Computed values

ordered Zr0.75Hf0.25N (Cmmm) by PET-OMat-S (machine-learned potential) (remark: without LO-TO splitting) → ω_max(Γ) 490 cm-1
KCdAs (P4/nmm) by GGA-PBEsol (remark: without LO-TO splitting) → ω_max(Γ) 176 cm-1
rock-salt NaCl (Fm-3m) by DFT-LDA (remark: without LO-TO splitting) → ω_max(Γ) 189 cm-1; vs lab value: NaCl (Fm-3m): highest zone-centre phonon = 164 cm⁻¹ (film, far-infrared transmission)
RuIrCuPt (P4mm) by r2SCAN meta-GGA (remark: without LO-TO splitting) → ω_max(Γ) 253 cm-1
pyrite-type RuTe2 by PET-OMAD-S (machine-learned potential) (remark: without LO-TO splitting) → ω_max(Γ) 224 cm-1; vs lab value: highest zone-centre phonon = 247 cm⁻¹ (single crystal, 80 K, far-infrared reflectance peak)
anatase TiO2, P = 4.5 GPa by DFT-LDA (remark: without LO-TO splitting) → ω_max(Γ) 663 cm-1; vs lab value: TiO2 (anatase, I41/amd) at ambient pressure: highest zone-centre phonon = 639 cm⁻¹ (powder, Raman)
TiWRuC (P-6m2) by GGA-PBEsol (remark: without LO-TO splitting) → ω_max(Γ) 684 cm-1
Ni2ZrSi2 (I4/mmm) by GGA-PBEsol (remark: without LO-TO splitting) → ω_max(Γ) 501 cm-1